{"compound": "tetragonal Co4Al3Fe", "space_group": "P4/mmm", "system": "+1% biaxial strain in the (100) plane", "method": "PBE", "atomic volume [A^3/atom]": 11.8}
{"compound": "orthorhombic La2CdGe", "space_group": "Amm2", "method": "PET-OMat-S (machine-learned potential)", "atomic volume [A^3/atom]": 29.5}
{"compound": "trigonal CoNiAl", "space_group": "P3m1", "method": "EAM (force field)", "atomic volume [A^3/atom]": 11.7}
{"compound": "rhombohedral NiAl", "space_group": "R-3m", "method": "EAM (force field)", "remark": "doubtful: it relaxed to a cell whose proportions differ from the given one's by over 8%", "atomic volume [A^3/atom]": 13.7, "lab value": "NiAl (Pm-3m): volume 11.96 Å³/atom (diffraction)"}
{"compound": "TaSiC2", "space_group": "P3m1", "system": "P3m1 order with 38% unlike pairs", "method": "PET-OMat-S (machine-learned potential)", "atomic volume [A^3/atom]": 12.4}
{"compound": "Ge7Si", "space_group": "Cm", "method": "PBE+D3", "atomic volume [A^3/atom]": 23.3}
{"compound": "rhombohedral ReTe2", "space_group": "R3m", "method": "rev-vdW-DF2", "atomic volume [A^3/atom]": 26.0}
{"compound": "Hf2Ti3VN6", "space_group": "Cm", "system": "+0.5% uniaxial strain along [001]", "method": "PET-OMAD-S (machine-learned potential)", "atomic volume [A^3/atom]": 10.0}
{"compound": "TaGa3", "space_group": "I4/mmm", "method": "PBE", "atomic volume [A^3/atom]": 16.1, "lab value": "volume 16.05 Å³/atom (diffraction)"}
{"compound": "MgZnO2", "space_group": "Cm", "system": "+2% biaxial strain in the (100) plane", "method": "PBEsol", "atomic volume [A^3/atom]": 12.0}
{"compound": "tetragonal LuYSn6", "space_group": "P4/mmm", "method": "SevenNet-0 (machine-learned potential)", "atomic volume [A^3/atom]": 26.1}
{"compound": "orthorhombic CaF2", "system": "-1% uniaxial strain along [010]", "method": "r²SCAN", "atomic volume [A^3/atom]": 12.3, "lab value": "unstrained CaF2 (Fm-3m): volume 13.50 Å³/atom (100 K, diffraction)"}
{"compound": "CsCl-type CsAu", "space_group": "Pm-3m", "system": "+1.2% uniaxial strain along [001]", "method": "PBE+D4", "atomic volume [A^3/atom]": 40.4, "lab value": "unstrained CsAu (Pm-3m): volume 38.60 Å³/atom (293 K, diffraction)"}
{"compound": "tetragonal Sr2TiIrO6", "space_group": "I4/m", "method": "PBEsol", "atomic volume [A^3/atom]": 12.0}
{"compound": "Fe2CoNiB2", "space_group": "Fmm2", "system": "+1.5% biaxial strain in the (001) plane", "method": "PET-OMat-S (machine-learned potential)", "atomic volume [A^3/atom]": 9.0}
{"compound": "GeBiSbTe4", "space_group": "R3m", "system": "-1.5% biaxial strain in the (0001) plane", "method": "rev-vdW-DF2", "atomic volume [A^3/atom]": 31.4}